First-principles data

DFT-HSE06 gives K2PdF3I (Amm2) a calculated density of 3.909 g/cm^3, a mean NN distance of 2.294 Å, a lattice parameter a of 3.837 Å, a b lattice parameter of 10.38 Å, a c of 7.860 Å and an average K-site bond length (6 nearest neighbors) of 2.866 Å.
AM05 predicts that Co3Pd2Ge3 (P3m1) (remark: doubtful: it includes the strain energy of another functional's geometry) has an E_form of -0.08 eV per atom.
DFT-r2SCAN predicts that Nb2MoNi (Fm-3m) has an isotropic Poisson ratio (VRH) of 0.366, a polycrystalline longitudinal sound velocity of 5.666 km/s, a speed of sound (shear waves, polycrystal) of 2.605 km/s and a Debye temperature from elastic constants of 349.5 K.
mBEEF predicts that MoReTe4 (P-6m2) has a net magnetic moment μ of 0.14 μB per atom.
SCAN predicts that Sr3PbHf2O9 (P-3m1) has an E_form of -3.11 eV per atom.
HISS predicts that Mn2SeTe (P3m1) (remark: not the ground state; without LO-TO splitting) has a highest optical phonon frequency at Γ of 215 1/cm.
DFT-HSE06 gives Tl2HgSnS4 (C2) an atomic volume of 28.4 Å3/atom.
PET-OMat-S (machine-learned potential) predicts that Nb2Ni (I4/mcm) has a Voigt–Reuss–Hill shear modulus of 58.37 GPa, a VRH Young's modulus of 158.5 GPa, an elastic stiffness coefficient c11 of 261.2 GPa, an elastic stiffness coefficient c12 of 152.5 GPa, an elastic stiffness coefficient c13 of 139.6 GPa and an elastic stiffness coefficient c33 of 289.2 GPa.
DFT-HSE06 predicts that SrTi3O7 (P21/m) (uniaxial [100] strain of +1%) has a theoretical smallest valence-to-conduction band gap at the same k-point of 4.365 eV.
DFT-r2SCAN predicts that Sc5Ru4Ga (P4/mmm) has a theoretical bandgap energy of 0.00 eV.
MACE-MPA-0 (machine-learned potential) predicts that Ta4WMo3 (Fmmm) has a compression modulus of 276 GPa.
DFT-r2SCAN predicts that K3MoTe4 (I-43m) has a calculated density of 3.908 g/cm^3, a mean NN distance of 2.920 Å, a lattice parameter a of 8.504 Å and an average Te-site bond length (first coordination sphere) of 2.587 Å.
optB86b-vdW predicts that Fe3CoMnNi (P4mm) (under biaxial strain of -1.6% in the (001) plane) has a theoretical bandgap energy of 0.00 eV.
LAK predicts that chalcopyrite CdSiAs2 has an atomic volume of 25.1 Å3/atom.
GFN1-xTB (tight binding) predicts that InAl4P4N (Imm2) has a Voigt–Reuss–Hill shear modulus of 32.02 GPa, a VRH Young's modulus of 83.70 GPa, an isotropic Poisson ratio (VRH) of 0.307, a Vickers hardness (empirical model) of 4.835 GPa, a polycrystalline longitudinal sound velocity of 6.267 km/s and a speed of sound (shear waves, polycrystal) of 3.307 km/s.
HSE06+D3 predicts that Hf2Zr2Se7Te (Pm) (uniaxial [100] strain of +0.75%) has a lattice parameter a of 6.589 Å, a b lattice parameter of 3.785 Å, a c of 12.81 Å, a calculated density of 6.343 g/cm^3, a mean NN distance of 2.683 Å and a shortest center-to-vertex distance in the Hf coordination polyhedron of 2.643 Å.
DFT (LDA) predicts that scheelite-type PbWO4 (I41/a) (uniaxial [001] strain of +0.5%) has an average electron effective mass of 0.93 m₀.
DFT-PBEsol predicts that BeHgZn8Se6Te4 (C2) has a theoretical bandgap energy of 0.94 eV.
RPA@r2SCAN gives cubic MoC (Fm-3m) an E_form of 0.12 eV per atom. Measurements on MoC (phase not stated) find a formation enthalpy of -8.368 kJ/mol (298 K).
PET-OMat-S (machine-learned potential) gives BaLuCuS2Se (Cmcm) a lowest zone-centre optic mode frequency (negative when imaginary) of 37.20 1/cm.
DFT-r2SCAN predicts that La5As4Bi (I4/mmm) (-1% uniaxial strain along [110]) has a DOS within ~0.2 eV of E_F of 0.057 states/eV per atom, a strain energy of 1.445 meV atom⁻¹ and a uniaxial normal stress (compression negative) of -1.511 GPa.
PET-OMat-S (machine-learned potential) gives Pd3Co4Ru (Cm) an atomic volume of 13.1 Å3/atom.
DFT-r2SCAN gives CsIrF6 (R-3m) a calculated density of 4.981 g/cm^3, a mean NN distance of 2.049 Å, a lattice parameter a of 8.022 Å, a c of 7.880 Å and an average Cs-site bond length (12 nearest neighbors) of 3.165 Å.
DFT-r2SCAN gives rhombohedral perovskite BiAlO3 (uniaxial [11-20] strain of -1.2%) a strain energy of 1.206 meV atom⁻¹ and a uniaxial normal stress (compression negative) of -2.762 GPa.
vdW-DF2 gives In2TiSe3 (P21/m) (remark: doubtful: it includes the strain energy of another functional's geometry) an E_form of -0.76 eV per atom.
DFT-r2SCAN predicts that InN (F-43m) (+4.5% shear, axes [110] and [001]) has a theoretical bandgap energy of 0.00 eV. Experimentally, unstrained InN (zincblende, F-43m) has a band gap of 0.61 eV (direct).
SevenNet-l3i5+D3(BJ) (machine-learned potential) predicts that NbAs2 (C2/m) (under biaxial strain of -3% in the (100) plane) has an atomic volume of 17.2 Å3/atom. In experiments on unstrained NbAs2 (C2/m), the volume is 18.01 Å³/atom (295 K, diffraction).
SevenNet-0 (machine-learned potential) predicts that Zr4Co3NiSi4 (I-42m) (under biaxial strain of +1% in the (001) plane) has an atomic volume of 16.7 Å3/atom.
HSE06+D3 gives SiSe2 (P-3m1) (under biaxial strain of +2.25% in the (0001) plane) a theoretical smallest valence-to-conduction band gap at the same k-point of 1.867 eV, a hole effective mass m_h* harmonically averaged over directions of 0.387 m₀, a strain energy of 13.10 meV atom⁻¹ and an avg. in-plane stress (+ = tension) of 4.166 GPa.
rev-vdW-DF2 gives WSe2 (P21/m) an atomic volume of 21.7 Å3/atom. As measured, WSe2 (P63/mmc) has a volume of 20.15 Å³/atom (diffraction).
r2SCAN+rVV10 gives Ir3WO8 (Immm) an atomic volume of 10.8 Å3/atom.
DFT-r2SCAN gives Ac2La4O8IBr (I4/mmm) an average electron effective mass of 1.55 m₀.